{"formula": "hexagonal CInV2", "sg": "P63/mmc", "case": "-1.5% biaxial strain in the (0001) plane", "xc": "r2SCAN meta-GGA", "a-axis lattice constant [Å]": 2.964, "c-axis lattice parameter [Å]": 13.67, "density [g/cm³]": 7.303, "mean nearest-neighbor separation [Å]": 2.240, "minimum first-shell distance around In [Å]": 2.904, "longest In bond length in the first coordination shell [Å]": 2.964}
{"formula": "FePt2Ge2", "sg": "Cmcm", "xc": "DFT (PBE)", "a-axis lattice constant [Å]": 3.616, "lattice parameter b [Å]": 12.38, "c-axis lattice parameter [Å]": 7.230}
{"formula": "orthorhombic In8SSeTe6", "sg": "Cmm2", "case": "-1.5% uniaxial strain along [010]", "xc": "DFT (PBE)", "a-axis lattice constant [Å]": 7.150, "lattice parameter b [Å]": 11.90, "c-axis lattice parameter [Å]": 12.15, "density [g/cm³]": 5.768, "mean nearest-neighbor separation [Å]": 2.933, "minimum first-shell distance around Te [Å]": 2.850}
{"formula": "tetragonal ErNi4P4", "sg": "I4/m", "xc": "DFT (PBE)", "a-axis lattice constant [Å]": 7.755, "c-axis lattice parameter [Å]": 4.057}
{"formula": "orthorhombic O7Sb2V2", "sg": "Imma", "xc": "PBE+U", "a-axis lattice constant [Å]": 7.159, "lattice parameter b [Å]": 10.22, "c-axis lattice parameter [Å]": 7.396}
{"formula": "tetragonal CsLaNb2O7", "sg": "P4/mmm", "xc": "DFT (PBEsol)", "a-axis lattice constant [Å]": 3.884, "c-axis lattice parameter [Å]": 11.26, "density [g/cm³]": 5.567, "mean nearest-neighbor separation [Å]": 2.105, "measured": "a = 3.908, c = 11.16 Å (296 K, diffraction)"}
{"formula": "orthorhombic As2Ga2In3P3", "sg": "Imm2", "case": "+0.5% biaxial strain in the (001) plane", "xc": "DFT (PBEsol)", "a-axis lattice constant [Å]": 4.099, "lattice parameter b [Å]": 4.109, "c-axis lattice parameter [Å]": 28.90, "density [g/cm³]": 4.957, "mean nearest-neighbor separation [Å]": 2.480, "minimum first-shell distance around In [Å]": 2.539}
{"formula": "hexagonal ErSi2", "case": "-2% biaxial strain in the (0001) plane", "xc": "DFT (PBEsol)", "a-axis lattice constant [Å]": 3.945, "c-axis lattice parameter [Å]": 3.893, "density [g/cm³]": 7.072, "mean nearest-neighbor separation [Å]": 2.517, "minimum first-shell distance around Si [Å]": 2.277, "longest Si bond length in the first coordination shell [Å]": 2.277, "measured": "unstrained ErSi2 (AlB2 type, P6/mmm): a = 3.79, c = 4.085 Å; unstrained ErSi2 (P6/mmm): density = 7.31 g/cm³ (X-ray density)"}